* Hg4SeTe2S (space group Aem2), -0.75% biaxial strain in the (001) plane: SevenNet-0 (machine-learned potential) atomic volume 32.7 Å^3/atom
* CsPb2I5 (space group I4/mcm): PBEsol+D3 atomic volume 38.2 Å^3/atom
* ordered Si0.5Ge0.5 (space group Imm2): GFN1-xTB (tight binding) atomic volume 23.1 Å^3/atom
* ZnWO4 (space group P2/c), +1% biaxial strain in the (001) plane: DFT-PBE atomic volume 11.6 Å^3/atom; vs experiment: unstrained ZnWO4 (P2/c): volume = 11.03 Å³/atom (diffraction)
* MgSnSiO5 (space group Amm2), +0.8% uniaxial strain along [001]: DFT-r2SCAN atomic volume 11.1 Å^3/atom
* PdCoSi4 (space group P4/mmm): DFT-PBE atomic volume 14.5 Å^3/atom
* zinc-blende hafnium carbide: DFT-PBEsol atomic volume 15.8 Å^3/atom
* Ga4AlAsPSb3 (space group Cm), +3% uniaxial strain along [001]: DFT-PBE atomic volume 27.2 Å^3/atom
* MgFe2O4 (magnesium ferrite) (space group I41/amd), +2.4% biaxial strain in the (100) plane: DFT-PBEsol atomic volume 10.8 Å^3/atom; vs experiment: unstrained MgFe2O4 (P4122): volume = 9.98 Å³/atom (diffraction)
* In5PAs4 (space group R3m): GFN1-xTB (tight binding) atomic volume 27.8 Å^3/atom
* Mg3SnSi2N6 (space group P31m), +2% biaxial strain in the (11-20) plane: DFT-PBE atomic volume 12.3 Å^3/atom
* ordered Cd0.5Hg0.5S (space group P3m1): MACE-MPA-0+D3(BJ) (machine-learned potential) atomic volume 25.7 Å^3/atom
* In3Ga2Al3P8 (space group Cm), -0.75% biaxial strain in the (001) plane: DFT-r2SCAN atomic volume 22.0 Å^3/atom
* Al (aluminum): SevenNet-l3i5 (machine-learned potential) atomic volume 16.5 Å^3/atom; vs experiment: volume = 16.60 Å³/atom (diffraction)
* layered perovskite Li2SrTa2O7 (space group I4/mmm): r2SCAN+rVV10 atomic volume 11.7 Å^3/atom; vs experiment: volume = 11.83 Å³/atom (diffraction)
* LuSi2NbO8 (space group I-4m2): MACE-MPA-0+D3(BJ) (machine-learned potential) atomic volume 11.0 Å^3/atom
* LiCl (space group P63mc): optB88-vdW atomic volume 20.4 Å^3/atom; vs experiment: LiCl (Fm-3m): volume = 17.00 Å³/atom (diffraction)
* tetragonal zirconia: SevenNet-l3i5 (machine-learned potential) atomic volume 11.7 Å^3/atom; vs experiment: volume = 11.13 Å³/atom (diffraction)
* Mn2FeGe (space group Ama2), -3% uniaxial strain along [001]: DFT-PBE atomic volume 11.8 Å^3/atom
* CoNi2Cu4 (space group Imm2): DFT-PBE atomic volume 11.5 Å^3/atom
* theta-alumina: PET-OMAD-S (machine-learned potential) atomic volume 9.4 Å^3/atom; vs experiment: volume = 9.37 Å³/atom (diffraction)
* Bi2S3 (space group R-3m), +1.5% biaxial strain in the (0001) plane: r2SCAN+D3(BJ) atomic volume 26.4 Å^3/atom; vs experiment: unstrained Bi2S3 (Pnma): volume = 25.36 Å³/atom (diffraction)
* BeMg3Hg3Te7 (space group R3m): DFT (LDA) atomic volume 31.4 Å^3/atom
* Hf3ZrO8 (space group P-4m2): PET-MAD-S 1.6+D3(BJ) (machine-learned potential) atomic volume 11.1 Å^3/atom